In experiments on WS2 (R3m) at ambient pressure, the volume is 17.74 Å³/atom (diffraction). With r2SCAN+D3(BJ), we obtain for 3R-WS2 (space group R3m) (at 3 GPa) an average volume per atom of 17.0 Å³ per atom.

When BeO (P63mc) is measured, the band gap is 10.6 eV. Calculations on BeO (space group #216) with hybrid DFT (HSE06) yield a calculated band gap of 8.70 eV.